Compound & Space group & Case & Theory & Atomic volume [Å³/atom] & expt. \\
\hline
ZrReS4 & P-6m2 & -1% biaxial strain in the (0001) plane & PBE+D3(BJ) & 19.0 & - \\
La$_4$O$_4$SSe & P2/m & (001) plane strained biaxially by +1.2% & PBEsol & 19.9 & - \\
Ti2Sn2S5Se3 & Pm & -2.4% uniaxial strain along [100] & r2SCAN+D3(BJ) & 22.3 & - \\
Ge2C & P-3m1 & - & PBE & 17.7 & - \\
Al$_4$GaP$_5$ & Imm2 & -0.5% axial strain in the [010] direction & GFN1-xTB (tight binding) & 21.6 & - \\
Fe$_6$Sn$_6$Tb & Cmcm & - & PBE & 17.6 & volume = 17.22 Å³/atom (diffraction) \\
WMo5 & P4/mmm & -0.8% uniaxial strain along [001] & PBEsol & 15.4 & - \\
In2GaAlO6 & R3 & - & r²SCAN & 10.8 & - \\
wurtzite SiGe & P63mc & - & r²SCAN & 21.4 & - \\
Cs$_2$I$_3$Rb & I4/mmm & +3% axial strain in the [001] direction & PBE & 60.5 & - \\
O$_6$RbW$_2$ & Fm-3m & (001) plane strained biaxially by +1.5% & PBEsol & 13.3 & - \\
CrN$_2$Zr & P-6m2 & - & AM05 & 10.0 & - \\
NbSi$_2$Ta & R-3m & - & PBEsol & 16.6 & - \\
Hg$_4$S$_2$SeTe & Cm & - & PBEsol & 28.5 & - \\
N$_3$NbTaV & Pm & (100) plane strained biaxially by -2.4% & PBE & 9.9 & - \\
LaLiO$_6$Ti$_2$ & I-42m & P = 4.5 GPa & PBE & 11.2 & - \\